DFT results

Task: estimate the r2SCAN result for a (100) surface slab of ScHfIr2 (t_film ≈ 9 Å, surface ∥ parent {110}_cubic, outermost Ir → Pt).
Answer: computed bandgap 0.00 eV

Q: What does r2SCAN give for the (100) surface of Ir4Ni5 (I4/mmm) (7.8 Å film)?
A: The computed bandgap is 0.00 eV.

Task: estimate the HISS result for the MgCu2Zn4 (10-11) surface (No. 166) (thickness t = 10.8 Å).
Answer: computed bandgap 0.00 eV

Q: What does PBEsol give for the MoAlSb (100) surface (No. 107) (thickness t = 5.2 Å)?
A: The computed bandgap is 0.00 eV.

Task: estimate the HSE03 result for the (110) surface of Ti2VFe (P4/mmm) (4.1 Å film).
Answer: computed bandgap 0.00 eV

Task: estimate the SCAN+rVV10 result for CsRbH2Br4 (No. 97).
Answer: computed bandgap 5.14 eV

Task: estimate the HSE06 result for the SrPtAs (100) surface (No. 109) (thickness t = 12.8 Å).
Answer: computed bandgap 0.00 eV
When bulk SrPtAs (P63/mmc) is measured, the band gap is 0 eV (a metal, no gap).

Task: estimate the r2SCAN+D3(BJ)-ATM result for SrLaGaO4 (No. 107).
Answer: computed bandgap 3.78 eV